Simulation summary

| compound | symmetry | method | volume [Å³/atom] | experiment |
|---|---|---|---|---|
| tetragonal BiCuSrF | P4/nmm, tetragonal | DFT-r2SCAN | 21.7 | - |
| Mn2CrWO6 | P1 | r2SCAN+U | 11.2 | - |
| LuPtGa | P-62m | DFT-r2SCAN | 18.6 | - |
| orthorhombic FeMnRbS3 | Ama2, orthorhombic | DFT-r2SCAN | 25.0 | - |
| hexagonal In3Au2MgLu3 | P-62m, hexagonal | DFT-r2SCAN | 22.2 | - |
| orthorhombic Lu2TlF7 | Cmmm, orthorhombic | DFT-r2SCAN | 16.3 | - |
| orthorhombic CrCoLi2O4 | Imma, orthorhombic | r2SCANh | 8.2 | - |
| tetragonal SnNbRu2 | I4/mmm, tetragonal | DFT-r2SCAN | 16.0 | - |
| cubic AlLiNa2F6 | Fm-3m, cubic | DFT-PBE | 11.2 | AlLiNa2F6 (P21/c): volume 10.65 Å³/atom (diffraction) |
| triclinic V7Sc2O10 | P-1, triclinic | r2SCAN+U | 10.6 | - |
| hexagonal CuCaAs | P6_3/mmc, hexagonal | DFT-r2SCAN | 19.8 | - |
| orthorhombic PbNi2Gd2 | Cmmm, orthorhombic | DFT-r2SCAN | 21.2 | - |
| K2MnVCl6 | Pmc21 | r2SCAN+U+rVV10 | 24.9 | - |
| monoclinic TaMnO4 | P2/c, monoclinic | r2SCAN+U | 10.9 | - |
| SrIr2B2 | Fddd | DFT-PBE | 15.5 | volume 15.19 Å³/atom (diffraction) |
| monoclinic RhLi2O3 | C2/m, monoclinic | DFT-r2SCAN | 8.8 | - |